Simulation summary

[r²SCAN+rVV10] (112̄0)-oriented ScSe surface [P6̄m2], 9.0 Å thick: calculated Eg = 0.00 eV
[HSE06] CrAg₂O₂, film, in (101̄0) orientation,, t ≈ 10 Å, outermost Ag atoms replaced with Cu: D(E) averaged from about 0.2 eV below to about 0.2 eV above EF = 0.128 states/eV per atom, spin polarisation of the electronic states near the Fermi level = 65.99 %, largest on-site spin moment = 2.562 μ_B
[r²SCAN+D3(BJ)-ATM+SOC] Ca5Cu2Cd [I4/mcm], neutral Cd vacancy, 32-atom cell, from the pure elements (remark: doubtful: it includes the strain energy of another functional's geometry): formation energy E_f = 1.46 eV
[r2SCAN] GaCo₁₂Nb₈SiGe₂ [P3m1]: density = 9.123 g/cc, mean distance to the closest neighbouring atom = 2.474 Å, a = 4.848 Å, unit cell dimension c = 15.15 Å, average nearest-neighbor distance around Si (CN = 6) = 2.331 Å, average nearest-neighbor distance around Ga (CN = 6) = 2.402 Å
[PBEsol] (112̄0)-oriented PtCs₂F₆ surface [P3̄m1], 6.2 Å thick: EA = 3.21 eV
[PET-OMAD-S (machine-learned potential)] BiTa₄S₇ [C2/m], two solute atoms near each other (remark: doubtful: it includes the strain energy of another functional's geometry): energy of the pair relative to the two isolated defects = -0.120 eV
[r²SCAN+rVV10] NiRhMo₂ [Pmmm], neutral antisite nickel on the molybdenum sublattice (Ni_Mo), supercell of 32 atoms: D(E) averaged from about 0.4 eV below to about 0.4 eV above EF = 0.830 states/eV per atom
[r2SCAN] beta-Hf: V/N = 22.1 Å^3/atom [experimental value: Hf (P63/mmc): volume = 22.38 Å³/atom (diffraction)]
[r2SCAN] PtTa [P4/nmm], cobalt incorporated on the platinum sublattice (Co_Pt), on 1 of 16 sublattice sites: a = 3.332 Å, unit cell dimension c = 5.966 Å, mean dopant–neighbour distance over the 14 closest atoms = 2.927 Å, relative change in volume per atom = -0.852 %
[PBEsol] RhMnP [P6̄2m], arsenic incorporated on the phosphorus sublattice (As_P) (next to 3 Mn and 6 Rh), on 1 of 9 sublattice sites: D(E) averaged from about 0.4 eV below to about 0.4 eV above EF = 0.521 states/eV per atom, spin polarisation of the electronic states near the Fermi level = -46.02 %, net spin magnetisation per cell = 27.77 μ_B, largest on-site spin moment = 3.143 μ_B
[N12] Bi₂Pd₄Sr, film, in (001) orientation,, around 11 Å in thickness, indices relative to the ordered structure's axes, outermost Bi exchanged for As: workfunction = 3.50 eV
[r2SCAN] (110)-oriented Ni₄PdPt₃ surface [P4mm], 7.6 Å thick (remark: doubtful): E_surf = 2.16 J/m^2
[r²SCAN+D3(BJ)] ordered Cd₀.₂Hg₀.₈S₀.₄Se₀.₆ [Imm2]: calculated Eg = 0.00 eV
[OFR2] Y5Si3 [P63/mcm], Ca substituting for Y (15-fold site), 5% Ca: D(E) averaged from about 0.4 eV below to about 0.4 eV above EF = 0.607 states/eV per atom
[HSE06] IrY₃O [Cmcm]: D(E) averaged from about 0.2 eV below to about 0.2 eV above EF = 0.412 states/eV per atom
[PET-MAD-S 1.6 (machine-learned potential)] Cd₃Mg₃S₄Te₂ [Cm], lithium incorporated on the magnesium sublattice (Li_Mg) (site 1 of 3), on 1 of 9 sublattice sites: energy of substitution = 0.67 eV
[HSE06] FeVSb [P6₃/mmc]: calculated Eg = 0.00 eV
[HSE06] CuSc₄C₂Sb [P6̄m2], arsenic incorporated on the antimony sublattice (As_Sb), on 1 of 4 sublattice sites: energy of substitution = -0.16 eV
[r²SCAN+D4+SOC] (112̄0)-oriented ZnSe surface [R3m], 8.0 Å thick (remark: doubtful: it includes the strain energy of another functional's geometry): E_surf = 0.48 J/m^2 [experimental value: ZnSe (F-43m): surface energy = 0.6 J/m² ((110) face, fracture energy, fracture experiments)]
[MVS] (010)-oriented AlScGe surface [Cmcm], 19.6 Å thick: workfunction = 2.90 eV
[PBEsol+DMFT] MnTl₂Cl₂Br₄ [I4/mmm], neutral vacancy on the bromine sublattice (V_Br), supercell of 36 atoms: largest long-lived d-shell local moment in the paramagnetic state = 4.108 μ_B, largest instantaneous d-shell magnetic moment = 4.205 μ_B
[r²SCAN+SOC] Ag₄Au₃Mg₂ [C2/m]: D(E) averaged from about 0.4 eV below to about 0.4 eV above EF = 0.264 states/eV per atom
[N12] ZrPtSi [P-62m], (10-10) surface, 20.8 Å film: workfunction = 4.21 eV
[r²SCAN+D3(BJ)] BiSbS₄ [Cm]: ΔEf = -0.37 eV/atom